First-principles data

HSE gives MgPbTi₂O₆ [Pmm2, orthorhombic] a calculated minimum vertical band gap of 4.370 eV.
HISS+SOC gives Ga₂ZnGeO₆ [R3, rhombohedral] a bulk modulus of 238 GPa.
As measured, unstrained InN (P63mc) has a volume of 15.39 Å³/atom (diffraction). LDA gives cubic InN ((001) biaxial strain, ε = +2.4%) a cell volume per atom of 15.2 Å³/atom.
GGA-PBEsol gives ordered MgS₀.₂₅Te₀.₇₅ [P3m1, trigonal] a hole effective mass (harmonic mean over directions) of 0.510 mₑ, a G_Hill of 11.81 GPa, a VRH Young's modulus of 32.18 GPa, an elastic stiffness constant C11 of 55.94 GPa and an elastic stiffness constant C12 of 31.92 GPa.
GGA-PBEsol predicts that Li2MgCl4 [Cmmm] has a mean high-frequency relative permittivity of 2.955 and a n∞ (orientational average) of 1.719.
r²SCAN predicts that LaScGa₂ [P4/mmm, tetragonal] (under uniaxial strain of +1% in the [001] direction, other dimensions fixed) has a mean density of states in a window of roughly ±0.2 eV centred on EF of 0.561 states/eV per atom, a Fermi velocity averaged over the Fermi surface of 4.106 10⁵ m/s, a strain energy of 0.758 meV per atom and a uniaxial stress σ (positive in tension) of 1.182 GPa.
N12 gives PrPt₅ [Cmmm, orthorhombic] a magnetic moment of 0.36 μB/atom.
r²SCAN predicts that ordered Nb₃Al₀.₅Ga₀.₅ [Pm-3, cubic] has a cell volume per atom of 17.3 Å³/atom.
SCAN predicts that V₃CN₂ [Ima2, orthorhombic] (cell parameters taken from Ta₃CN₂) has a mean density of states in a window of roughly ±0.4 eV centred on EF of 0.386 states/eV per atom.
r²SCAN predicts that NbSiAs [P4/nmm, tetragonal] (under biaxial strain of -3% in the (110) plane, other dimensions fixed) has a mean density of states in a window of roughly ±0.2 eV centred on EF of 0.170 states/eV per atom, a direction-averaged Drude plasma frequency of 2.494 eV, a ⟨ρλ⟩ (orientational average) of 39.47 10⁻¹⁶ Ω m², a strain energy of 42.01 meV per atom and an average of the two in-plane principal stresses (tension taken as positive) of -15.03 GPa.
BEEF-vdW predicts that Tl₂In₃Cl₂Br₃ [Cm, monoclinic] (remark: doubtful) has an electron effective mass m* of 0.37 mₑ.
TM predicts that Hf₂TiSe₃Te₃ [P3m1, trigonal] has a mean density of states in a window of roughly ±0.2 eV centred on EF of 0.266 states/eV per atom.
GGA-PBEsol predicts that KRb3Tl2I6 [C2] has a G_Hill of 5.79 GPa, a VRH Young's modulus of 15.15 GPa, a maximum zone-centre vibrational frequency of the computational cell of 105.7 cm^-1, a ΔH_mix relative to K₂TlI₃ (Immm) and Rb₂TlI₃ (Immm) of 0.684 meV per atom, a polycrystalline Poisson's ratio ν (Hill average) of 0.309 and an isotropic aggregate VP of 2.153 km s⁻¹.
vdW-DF-C09 predicts that AlIrF6 [R-3] has a ΔEf of -2.43 eV/atom.
BEEF-vdW gives Ag2WS4 [I-42m] (on the lattice of Ag2WSe4) (remark: doubtful: it relaxed to a cell whose proportions differ from the given one's by over 8%; without LO-TO splitting) a top zone-centre optical mode of 431 cm^-1.
optPBE-vdW gives Al4P3As [Amm2] an isotropic aggregate VP of 7.253 km s⁻¹, a vt (polycrystal) of 4.174 km s⁻¹ and an elastic-constant Debye temperature TD of 495.3 K.
r²SCAN predicts that RuCuAl₂ [Cmme, orthorhombic] has a volumetric mass density of 6.883 g cm⁻³, a ⟨dNN⟩ of 2.539 Å, a cell length a of 5.070 Å, a b lattice parameter of 8.135 Å, a cell parameter along the c axis of 5.114 Å and an average nearest-neighbor distance at the 14-coordinate Ru site of 2.754 Å.
MACE-MPA-0 (machine-learned potential) gives Lu₃Zr [Pm-3m, cubic] a lowest zone-center optical phonon frequency (negative if imaginary) of 63.87 cm^-1.
PET-OMat-S (machine-learned potential) predicts that InGa2Al3Sb6 [P3m1] has a ΔEf of -0.12 eV/atom.
SevenNet-l3i5 (machine-learned potential) predicts that SrIrZn₂ [R3m, rhombohedral] ((0001) biaxial strain, ε = -3%) has a lowest zone-center optical phonon frequency (negative if imaginary) of 69.70 cm^-1.
GGA-PBEsol gives TiGaB [P-6m2] (-0.5% biaxial strain in the (0001) plane) a strain perpendicular to the (0001) plane of 0.305 %.
PET-OMat-S+D3(BJ) (machine-learned potential) predicts that ordered Ga₀.₂Al₀.₈N [I4/m, tetragonal] has a bulk modulus of 253 GPa.
SevenNet-l3i5 (machine-learned potential) gives SrCuBr₄ [I4/mcm, tetragonal] an elastic stiffness constant C44 of 1.95 GPa and a polycrystalline Poisson's ratio ν (Hill average) of 0.412.
r²SCAN predicts that Sc₃RuLiAg [I4/mmm, tetragonal] has a ΔEf of -0.33 eV/atom.
In the lab, CaHfO3 (Pnma) shows a formation enthalpy of -433 kcal/mol (298 K). GGA-PBEsol gives CaHfO3 [Cmcm] (remark: doubtful: two programs disagree under PBEsol) a ΔEf of -3.37 eV/atom.
WC gives Cs₂HgPbCl₆ [Fm-3m, cubic] a calculated band gap of 1.25 eV.
In the lab, GaN (P63mc) shows a thermal conductivity of 2 W/(cm K) (single crystal, 1e+18 carriers per cm³, in the basal plane, 298 K, n-type, laser flash) and a thermal conductivity of 2 W/(cm K) (single crystal, 1e+18 carriers per cm³, along c, 298 K, n-type, laser flash). In the lab, unstrained GaN (hexagonal, P63mc) shows a thermal conductivity of 210 W/(m K). GGA-PBEsol predicts that wurtzite GaN [P63mc] (+3% shear strain between [0001] and [1-100]) has a lowest zone-center optical phonon frequency (negative if imaginary) of 137.6 cm^-1, an average κL at room temperature of 212.3 W m⁻¹ K⁻¹, a phonon thermal conductivity κph in the plane normal to c at room temperature of 214.7 W m⁻¹ K⁻¹, a κL,c(300 K) of 207.5 W m⁻¹ K⁻¹ and a Tr(κL)/3 at room temperature with zero isotopic mass variance of 288.4 W m⁻¹ K⁻¹.
MS2 predicts that ScHfTi₂O₄ [P2/m, monoclinic] has a mean density of states in a window of roughly ±0.2 eV centred on EF of 0.525 states/eV per atom.
PET-OMAD-S (machine-learned potential) gives SrSnSe2 [Cm] (remark: without LO-TO splitting) a top zone-centre optical mode of 160 cm^-1.
In the lab, WTe2 (1T') shows a band gap of 0.06 eV (monolayer, film, epitaxial, approximate, spin-orbit gap, STS and ARPES). HSE gives 2H-WTe₂ (under uniaxial strain of +2% in the [0001] direction, other dimensions fixed) a calculated band gap of 1.29 eV.
WC predicts that Ni2AuCu [Cmmm] has a lowest zone-center optical phonon frequency (negative if imaginary) of 75.08 cm^-1.
vdW-DF3-opt1 predicts that TlCdFI2 [P21/m] (remark: doubtful) has an electron effective mass m* of 0.55 mₑ.